GGA-PBEsol predicts that Y3Ni2RhSb3 [Imm2] has a shear modulus of 52 GPa and a Young's modulus of 133 GPa.
r²SCAN gives monoclinic SmNbO$_{4}$ (samarium niobium oxide) [C2/c] a formation energy of -3.44 eV/atom.
HSE06 gives La2Sn2O7 [Fd-3m] a calculated least direct gap of 4.40 eV. As measured, La2Sn2O7 (Fd-3m) has a band gap of 4.5 eV (pyrochlore).
r²SCAN gives monoclinic AgNiO$_{2}$ (silver nickel oxide) [C2/m] a density of 7.27 g/cm³, an energy above competing phases of -45 meV/atom, a cohesive energy of 4.11 eV/atom and a states at Fermi level of 0.20 per eV per atom.
r²SCAN gives a (101) slab of orthorhombic HfSi (hafnium silicide) [Cmcm] an adsorption energy of whole NH3 in r2SCAN of -1.17 eV.
r²SCAN+rVV10 predicts that La32PdTe23 [I-4] (no spin) has a formation energy of -1.50 eV/atom.
r²SCAN gives triclinic GaInCd$_{2}$Ge$_{2}$N$_{6}$ [P1] an electronic permittivity by r2SCAN of 6.31.
r²SCAN+rVV10 gives monoclinic Be$_{6}$Mg$_{2}$Te$_{3}$Se$_{5}$ [Pm] a hole mass in the heaviest direction of 1.71 mₑ, a holes' distance to the next band at their edge of 0.07 eV, a holes' least distance to the next band, among the states near their edge of 0.04 eV and a distance from the holes' edge to the other spin's of 0.00 eV.
r²SCAN gives Föppl-structure Li$_{2}$O$_{2}$ a volume of 8.0 Å³/atom. Experiment gives it a volume of 8.47 Å³/atom (diffraction).
r²SCAN+rVV10 predicts that monoclinic SbP$_{5}$ [P2/m] has a bulk modulus of 28 GPa.
r²SCAN+rVV10 gives tetragonal Al$_{2}$GaIr$_{4}$CsGe [P4/nmm] a shear modulus of 46 GPa and a Young's modulus of 111 GPa.
HSE06 gives orthorhombic K$_{2}$GeO$_{3}$ [Cmc2$_{1}$] a volume of 18.3 Å³/atom.
r²SCAN gives cubic intermetallic NiCd$_{4}$ [Im$\bar{3}$m] a bulk modulus of 66 GPa.
HSE06 predicts that monoclinic Ca$_{3}$Li$_{4}$Si$_{2}$N$_{6}$ [C2/m] has a calculated band gap of 3.52 eV.
DD-r²SCANH with spin-orbit coupling gives monoclinic Zn$_{3}$Hg$_{3}$Se$_{4}$S$_{2}$ [C2] a calculated band gap of 1.62 eV.
r²SCAN+rVV10 gives tetragonal InAlSb$_{2}$ (indium aluminum antimonide) [P$\bar{4}$m2] a shear modulus of 27 GPa and a Young's modulus of 68 GPa.
r²SCAN+rVV10 predicts that the (10-12) surface of CaTe [P63/mmc] has a surface energy of 0.67 J/m2.
r²SCAN predicts that a (001) slab of monoclinic Hg$_{2}$CdZnS$_{4}$ (mercury cadmium zinc sulfide) [Cm] (remark: may be polar) has a surface energy of 0.52 J/m2.
r²SCAN predicts that orthorhombic Ti$_{4}$GaN$_{2}$ (titanium gallium nitride) [Cmcm] has a density of 5.56 g/cm³, an energy above competing phases of 31 meV/atom, a cohesive energy of 5.83 eV/atom and a states at Fermi level of 0.43 per eV per atom.
RPBE predicts that the (112) surface of Pt2CuAl [I4/mmm] has an adsorption energy of O by RPBE of 0.45 eV, an adsorption energy of CO by RPBE of -1.18 eV and an adsorption energy of O less that of CO by RPBE of 1.63 eV.
r²SCAN predicts that tetragonal Pb$_{3}$O$_{4}$ (lead oxide) [P4$_{2}$/mbc] has a volume of 18.8 Å³/atom. When it is measured, the volume is 18.20 Å³/atom (293 K, diffraction).
r²SCAN gives chrysoberyl (Al$_{2}$BeO$_{4}$) a density of 3.71 g/cm³ and a cohesive energy of 6.42 eV/atom. Measurements on it find a density of 3.71 g/cm³ (chrysoberyl, single crystal, specific gravity).
r²SCAN gives monoclinic AgCu$_{2}$O$_{4}$ (silver copper oxide) [P2$_{1}$/c] a volume of 11.6 Å³/atom.
r²SCAN predicts that SnTe2 [P-3m1] has a volume of 33.4 Å³/atom.
r²SCAN gives orthorhombic Al$_{2}$AgAsS$_{2}$ [Cmc2$_{1}$] a density of 3.81 g/cm³, an energy above competing phases of 37 meV/atom and a cohesive energy of 3.93 eV/atom.
r²SCAN gives tetragonal Be$_{2}$LiBO$_{4}$ [I$\bar{4}$2m] a density of 2.98 g/cm³, an energy above competing phases of 35 meV/atom and a cohesive energy of 6.08 eV/atom.
r²SCAN+U+rVV10 gives CdI2-type CoO$_{2}$ a density of 5.11 g/cm³ and an energy above competing phases of 201 meV/atom.
GGA-PBEsol predicts that tetragonal CaScSb (calcium scandium antimonide) [P4/nmm] has a bulk modulus of 52 GPa.
r²SCAN gives tetragonal Ba$_{3}$SiO$_{5}$ [I4/mcm] a density of 5.75 g/cm³, an energy above competing phases of -5 meV/atom and a cohesive energy of 5.93 eV/atom.
r²SCAN+rVV10 gives V$_\text{Ag}^{×}$ in tetragonal InAgTlLiS$_{4}$ [I$\bar{4}$] (Ag-rich) a formation energy of 1.47 eV.
r²SCAN+U gives triclinic Mn$_{4}$ZnY$_{2}$Te$_{4}$O$_{24}$ [P$\bar{1}$] a net magnetic moment of 0.00 μB/atom.
r²SCAN gives BCN [Cc] a volume of 9.3 Å³/atom.